Computed values

When Hf4Cu2S [C2/m] is calculated with r²SCAN, the volume is 18.1 Å³/atom.

We ran r²SCAN on BaGa4Ge3 [P4/mmm] and found that its volume is 21.8 Å³/atom.

When Rb4H3Cl [Cmmm] is calculated with r2SCAN+rVV10, the volume is 29.1 Å³/atom.

We ran r2SCAN+rVV10 on ordered K0.375Na0.625Cl [R-3m] and found that its volume is 24.8 Å³/atom.

When ordered Mg0.5Hg0.5Se [C2/m] is calculated with r2SCAN+rVV10, the volume is 24.3 Å³/atom.

When Li3Ca3Bi2Sb [P-62m] is calculated with r2SCAN+rVV10, the volume is 25.8 Å³/atom.

When C10H7BrN2 [P21/c] is calculated with r2SCAN+rVV10, the volume is 10.6 Å³/atom. Experimentally, it has a volume of 11.02 Å³/atom (120 K, diffraction).

We ran r²SCAN on K2CdPb [Cmcm] and found that its volume is 38.8 Å³/atom. Measurements on K2CdPb (Ama2) find a volume of 38.04 Å³/atom (diffraction).

We ran r²SCAN on CsV2TeO8 [P-3] and found that its volume is 17.5 Å³/atom.

We ran r²SCAN on Pt5CuP [P4/mmm] and found that its volume is 14.8 Å³/atom.

We ran r²SCAN on Sc4CuC2Bi [P-6m2] and found that its volume is 17.4 Å³/atom.

When C14H6N4O7 [P21] is calculated with r2SCAN+rVV10, the volume is 10.6 Å³/atom.

We ran r²SCAN on La2Si3 [P-1] and found that its volume is 24.2 Å³/atom.

When K2TlAgCl5 [P4/mmm] is calculated with r2SCAN+rVV10, the volume is 29.2 Å³/atom.

When CeCuAl [P-62m] is calculated with r²SCAN, the volume is 20.1 Å³/atom.

We ran r²SCAN on RhPd3Sb2 [C2/m] and found that its volume is 17.4 Å³/atom.